Computed values

Ba7CaCr8F40 (P1); r2SCAN+U (remark: the magnetic order is undecided); largest atomic magnetic moment: 2.38 Bohr magnetons; magnetization: 0.00 T; min(E_non-FM) − EFM: -1 meV per magnetic atom
ScPrO3 (No. 62); r²SCAN; mean atomic volume: 13.1 Å³/atom; vs expt.: volume 13.01 Å³/atom (298 K, diffraction)
Li2BF5 (No. 15); r²SCAN; ρ: 1.91 g/cm^3; signed distance to the hull of all other phases (positive above): 25 meV/atom; E_coh: 4.83 eV per atom
MoAs2Te2O10 (C2/c); r2SCAN+rVV10; ρ: 4.86 g/cm^3; signed distance to the hull of all other phases (positive above): 52 meV/atom; E_coh: 4.43 eV per atom
Fe2Co2NiAl (P-3m1); r²SCAN; total magnetic moment per atom: 1.65 μB/atom
KSrVO4 (Pnma), (101) surface; r²SCAN; ionization potential: 5.28 eV
BaPO3F (No. 14); r²SCAN; bulk modulus K: 54 GPa
FeW15B16(110) surface (No. 5); r²SCAN; E_surf: 2.99 J/m2
Mg2SnGeP4 (I-4); derived from HSE06, and from the study of doping limits (r2SCAN, against HSE06's band edges); separation of the n-type and p-type Fermi-level pinning energies: 1.22 eV
ZnKAs (No. 194); an optimally tuned hybrid (PBE-based); tuned short-range exact-exchange admixture: 29.4 %; spatial spread of the Wannier orbital on which the hybrid functional is tuned: 3.72 Å²
AgZnGaSe3 (I-42d); r2SCAN+rVV10; mean atomic volume: 23.8 Å³/atom
Tb18YOs35Si36 (C2); r²SCAN; mean atomic volume: 16.9 Å³/atom
Na3La9O27B8 (No. 189); a fit to the RPA's screening (on r2SCAN's bands); screening parameter: 1.39 Å⁻¹
TaZrN (No. 129); r²SCAN; bulk modulus K: 225 GPa
Ta3TeI4Br3 (No. 156); HSE06+D3; total magnetic moment per atom: 0.00 μB/atom
Zr3Hf3N (No. 227); r²SCAN; elongation of the Wulff polyhedron: 1; ECS flatness: 1; percentage area of the main crystallographic form in the equilibrium habit: 40 %; area-averaged γ of the equilibrium crystal shape (ECS): 1.282 J/m2; energy of formation for a particle 5 nanometres in size: -0.112 eV per atom; Wulff crystal sphericity: 0.96
La2AgIn8 (P4/mmm), interstitial S; r²SCAN (remark: with one In atom pushed out of its site, with the framework broken); S–host binding energy for a single guest atom: 1.62 eV
PdHf4C3 (No. 194); r²SCAN; theoretical VBM–CBM gap: 0.00 eV
CoAsS (Pmn21); r2SCAN+rVV10; shear modulus G: 113 GPa; Young modulus: 269 GPa
brownmillerite Sr2In2O5 (Ima2); G₀W₀@r2SCAN (with r2SCAN's spin-orbit coupling added); smallest direct bandgap in single-shot GW (G₀W₀) with spin–orbit effects: 2.87 eV; theoretical G0W0+SOC direct–fundamental gap difference: 0.00 eV
alpha-La2S3(101) surface; r²SCAN; r2SCAN molecular adsorption energy of H2: -0.22 eV
Ba7VW8O32 (P1); B3LYP; mean atomic volume: 17.1 Å³/atom
orthorhombic ZnSiN2 (Pna21); DD-RSH-CAM; theoretical DD-RSH-CAM band gap: 5.61 eV
sillenite TiBi12O20; r2SCAN+rVV10; mean atomic volume: 15.8 Å³/atom; vs expt.: volume 16.09 Å³/atom (293 K, diffraction)